[HSE06] CsMgSb (P-6m2): computed E_g^dir = 1.47 eV, computed band gap in the presence of spin-orbit coupling = 1.21 eV
[HSE06] HgO2 (mercuric peroxide) (Pnnm): computed E_g^dir = 2.95 eV
[HSE06] CsLiTeO3 (R3m): computed E_g^dir = 4.82 eV
[r2SCAN] CaAl2O4 (calcium monoaluminate) (P2_1/c): computed E_g^dir = 5.29 eV
[HSE06] BaBeSiO4 (P31c): computed E_g^dir = 6.39 eV
[HSE06] Li2VO2N (Cmc2_1): computed E_g^dir = 4.04 eV
[HSE06] KHCO2 (potassium methanoate) (Imm2): computed E_g^dir = 6.86 eV
[HSE06] (CF4)(ClF3) (Cm): computed E_g^dir = 4.87 eV
[HSE06] hexagonal molybdenum(IV) telluride: computed E_g^dir = 1.40 eV [measured: smallest direct gap = 1.06 eV (spectroscopic ellipsometry)]
[HSE06] SnF2 (tin difluoride) (P4_2/mnm): computed E_g^dir = 3.75 eV
[HSE06] Hf(CN2)2 (Pbcn): computed E_g^dir = 3.86 eV, computed band gap in the presence of spin-orbit coupling = 3.86 eV
[HSE06] KLuSe2 (R-3m): computed E_g^dir = 3.79 eV, D_calc = 5.48 g/cc, energy relative to competing phases = -156 meV atom⁻¹
[r2SCAN] Ac2MgZrO6 (R-3): computed E_g^dir = 5.10 eV
[HSE06] Na2TiO3 (Fddd): computed E_g^dir = 4.73 eV
[HSE06] ThFeAsN (P4/nmm): computed E_g^dir = 1.02 eV
[HSE06] RbMgHF2 (P6_3/mmc): computed E_g^dir = 6.09 eV
[HSE06] BaCaAs2 (P-62m): computed E_g^dir = 0.99 eV
[HSE06] KAl(CN2)2 (I41/acd): computed E_g^dir = 5.49 eV
[HSE06] Bi4SnTe7 (P-3m1): computed E_g^dir = 0.68 eV
[HSE06] K2S2O5 (P2_1/m): computed E_g^dir = 4.84 eV
[HSE06] Ba3NbSb3O (Pnma): computed E_g^dir = 1.26 eV
[r2SCAN] RhF3 (rhodium(III) fluoride) (R-3c): computed E_g^dir = 1.51 eV
[HSE06] Tl2HgZnS4 (P3m1): computed E_g^dir = 1.12 eV
[HSE06] NaLaGeSe4 (P2_1): computed E_g^dir = 2.48 eV
[HSE06] ZrCl4 (zirconium chloride) (Cmmm): computed E_g^dir = 3.27 eV
[HSE06] Ge2Sb2TeSe2S2 (P-3m1): computed E_g^dir = 1.03 eV, computed band gap in the presence of spin-orbit coupling = 0.89 eV
[r2SCAN+rVV10] RaBeCl4 (I4_1/a): computed E_g^dir = 6.15 eV
[r2SCAN] Hg2GeSe4 (I-4): computed E_g^dir = 0.81 eV [measured: band gap = 1.17 eV (powder, UV-vis diffuse reflectance)]
[r2SCAN+rVV10] K2NiSe2 (Immm): computed E_g^dir = 1.10 eV
[HSE06] KBi3O4Cl2 (Amm2): computed E_g^dir = 3.73 eV, D_calc = 6.69 g/cc, energy relative to competing phases = 11 meV atom⁻¹
[r2SCAN] Na5Li4Ta3S12 (I-42m): computed E_g^dir = 3.24 eV
[HSE06] K4CdSb2 (R-3m): computed E_g^dir = 1.46 eV